{"compound": "rhombohedral Ta2BeNb3", "space_group": "R-3m", "method": "HSE06", "lowest optical phonon at the zone centre (negative if imaginary) [cm⁻¹]": -82.85}
{"compound": "trigonal K3HF2", "space_group": "P-3m1", "method": "LDA", "formation energy [eV per atom]": -2.04}
{"compound": "hexagonal SnPt3Ge2", "space_group": "P6/mmm", "method": "PET-OMat-S (machine-learned potential)", "remark": "doubtful: it relaxed to a cell whose proportions differ from the given one's by over 8%", "formation energy [eV per atom]": -0.27}
{"compound": "orthorhombic ScLiGaAl", "space_group": "Pmmm", "method": "HSE06", "lowest optical phonon at the zone centre (negative if imaginary) [cm⁻¹]": 140.6}
{"compound": "YScCTe", "space_group": "P63mc", "system": "on the lattice of YScCSe", "method": "PBEsol", "mean distance to the nearest neighbour [Å]": 2.483, "mean distance from the Te site to its 6 nearest neighbours [Å]": 2.874}
{"compound": "hexagonal Ti2Te", "space_group": "P63/mmc", "method": "HSE06", "lowest optical phonon at the zone centre (negative if imaginary) [cm⁻¹]": 80.07}
{"compound": "cubic HgLaScCd", "space_group": "F-43m", "method": "HSE06", "volume [Å³ per atom]": 26.3}
{"compound": "monoclinic SnPt2S2Te4", "space_group": "C2/m", "method": "r2SCAN+rVV10", "volume [Å³ per atom]": 25.2}
{"compound": "trigonal PbZn3S3Te", "space_group": "P3m1", "method": "PBEsol", "calculated band gap [eV]": 0.19}
{"compound": "LaPb3", "space_group": "R-3m", "lab value": "LaPb3 (Pm-3m): volume 30.16 Å³/atom (diffraction)", "method": "PBEsol", "volume [Å³ per atom]": 29.1}
{"compound": "rhombohedral Cs4ZnAsP", "space_group": "R3m", "method": "HSE06", "density [g/cm³]": 3.692, "mean distance to the nearest neighbour [Å]": 3.054, "lattice constant a [Å]": 6.255, "lattice constant c [Å]": 28.00, "mean distance from As to its nearest neighbour [Å]": 2.314, "mean distance from P to its nearest neighbour [Å]": 2.215}
{"compound": "tetragonal Mg2KInS4", "space_group": "I-42m", "system": "same cell size and shape as Mg2AgInS4", "method": "r2SCAN+D4", "calculated band gap [eV]": 3.28}